Computed values

r²SCAN+rVV10 gives the (110) surface of cubic BAs [F-43m] a valence band maximum below the vacuum level of 5.30 eV.
r2SCAN gives CaCu4As2 [R-3m] a magnetic moment per atom of 0.00 Bohr magnetons per atom.
HSE06 predicts that La3Ga5O12 [Pm] has a theoretical smallest valence-to-conduction band separation at the same k-point of 4.50 eV, a theoretical density of 6.73 g/cm³ and a decomposition energy ΔEd (compound minus competing phases) of 93 meV/atom.
Boltzmann equation in PET-OMat, on a structure that the potential relaxed and DFT didn't predicts that SnV6O8F6 [C2/m] (temperature: 300) has an orientationally averaged κph at room temperature from the BTE with MLIP force constants of 8.55 W m⁻¹ K⁻¹, a maximum directional lattice thermal conductivity κ_lat at room temperature (BTE with MLIP force constants) of 17.32 W m⁻¹ K⁻¹, a lattice contribution to the thermal conductivity at room temperature, minimized over direction (Boltzmann equation, ML interatomic potential) of 4.10 W m⁻¹ K⁻¹, a max/min LTC anisotropy at room temperature (MLIP-BTE) of 4.23, a κL,avg (300 K, isotopically pure, BTE, MLIP) of 8.59 W m⁻¹ K⁻¹ and an avg. phonon linewidth/frequency (300 K, BTE, ML potential) of 1.65 %.
r2SCAN predicts that TiW3P4 [P-6m2] has a decomposition energy ΔEd (compound minus competing phases) of -21 meV/atom and a density of states at the Fermi level of 0.32 per eV per atom.
HSE06 predicts that ZnBeTe2 [P-4m2] has a volume of 25.6 Å³ per atom.
r²SCAN+rVV10 gives the PbBiAsS(10-14) surface [R3m] a surface energy γ of 0.48 J m⁻².
r2SCAN predicts that CaHf2N3 [C2/m] has a magnetic moment per atom of 0.00 Bohr magnetons per atom.
HSE06 predicts that Bi2O2ICl [Pmma] has a theoretical smallest valence-to-conduction band separation at the same k-point of 3.16 eV.
r2SCAN gives CaBiTiNbO6 [R3] a ⟨ε2^inter⟩ (λ = 800–2500 nm) of 14.4, a volume-normalized absorption cross-section of a small spherical particle in water, averaged over λ = 700–1350 nm of 17.7 μm² per μm³ and a volume-normalized absorption cross-section of a small spherical particle in water, averaged over λ = 400–700 nm of 14.4 μm² per μm³.
Boltzmann equation in PET-OMat, on a structure that the potential relaxed and DFT didn't predicts that Ba2GdBiO6 [C2/m] (temperature: 300) has a relative coherence contribution to the lattice thermal conductivity at room temperature (BTE, machine-learned potential) of 17.79 %, a fractional four-phonon scattering rate Γ4/Γ_tot of heat-carrying phonons at room temperature from the Boltzmann transport equation (BTE) using an ML interatomic potential of 15.0 %, a mean free path above which phonons carry half of the heat at room temperature (Boltzmann transport, machine-learned potential) of 5.4 nm, a κ_lat (a axis, 300 K, MLIP-BTE) of 2.13 W m⁻¹ K⁻¹, a κ_lat along the b axis at room temperature from the phonon Boltzmann equation with a machine-learned potential of 1.66 W m⁻¹ K⁻¹ and a lattice thermal conductivity along the c axis at room temperature (BTE, MLIP) of 1.69 W m⁻¹ K⁻¹.
r²SCAN+rVV10 gives InS [P63/mmc] a theoretical density of 4.64 g/cm³, a decomposition energy ΔEd (compound minus competing phases) of 15 meV/atom and a cohesive energy of 3.55 eV per atom. In experiments on InS (Pnnm), the density is 5.18 g/cm³.
r2SCAN predicts that NaYMgTeSe2 [R3m] has a formation energy per atom of -1.65 eV per atom.
r2SCAN gives Pd6Te [R-3m] a ratio of the two largest principal plasma energies (smaller/larger) of 1, a solar absorptivity of a planar surface of 35 %, a luminous transmittance in daylight (10 nm film) of 27 %, a negative of the ratio of the real to the imaginary part of the permittivity at 350 nm of 0.23, a reflectivity at 350 nm of 48 % and a variation of reflectance R with polarisation at 350 nm of 3 points.
r2SCAN predicts that SnTe3O8 [Ia-3] has a volume of 14.9 Å³ per atom. In the lab, SnTe3O8 (Ia-3) shows a volume of 14.42 Å³/atom (diffraction).
r2SCAN predicts that Sr2AgCu2V3O12 [I41/a] has a formation energy per atom of -2.25 eV per atom.
phonons alone in r²SCAN, at 300 K gives NiSi2 [Fm-3m] a mean free path of conduction electrons at room temperature with the r2SCAN meta-GGA of 14.0 nm.
Boltzmann equation in PET-MAD, on a structure that the potential relaxed and DFT didn't predicts that Pb3CdP8N16 [Pm] (temperature: 300) has an orientationally averaged κph at room temperature from the BTE with MLIP force constants of 8.71 W m⁻¹ K⁻¹, a maximum directional lattice thermal conductivity κ_lat at room temperature (BTE with MLIP force constants) of 11.51 W m⁻¹ K⁻¹, a lattice contribution to the thermal conductivity at room temperature, minimized over direction (Boltzmann equation, ML interatomic potential) of 6.41 W m⁻¹ K⁻¹, a max/min LTC anisotropy at room temperature (MLIP-BTE) of 1.80, a κL,avg (300 K, isotopically pure, BTE, MLIP) of 8.73 W m⁻¹ K⁻¹ and an avg. phonon linewidth/frequency (300 K, BTE, ML potential) of 1.17 %.
PBEsol+U predicts that Mn5Ti4O18 [P-1] (remark: without LO-TO splitting) has a highest optical phonon frequency at Γ of 781 1/cm.
HSE06 predicts that YN [P63/mmc] has a theoretical smallest valence-to-conduction band separation at the same k-point of 1.20 eV and a theoretical density of 5.93 g/cm³. In experiments on YN (Fm-3m), the smallest direct gap is 1.45 eV (powder, optical absorption edge). In experiments on YN (cubic, Fm-3m), the density is 5.9 g/cm³ (theoretical (fully dense) density).
r²SCAN, from the optical spectrum predicts that Na3Li29Cu10Al22 [I-43m] has an intraband plasma energy ħω_p of 4.47 eV.
r2SCAN predicts that Ta2Zn3Al14Si [C2/m] has a decomposition energy ΔEd (compound minus competing phases) of 123 meV/atom and a density of states at the Fermi level of 0.36 per eV per atom.
r²SCAN+U with independent particles and r²SCAN+U's gap, where absorption reaches 1 per μm gives Lu2CuFeO6 [P21/c] an optical absorption edge taken at α = 1 μm⁻¹ of 0.30 eV.
derived from Eliashberg theory (on r²SCAN's linear response, with PBEsol's spin-orbit correction) gives Ca2AuIn8 [P4/mmm] a superconducting thermodynamic critical field Bc at T = 0 K of 14 mT.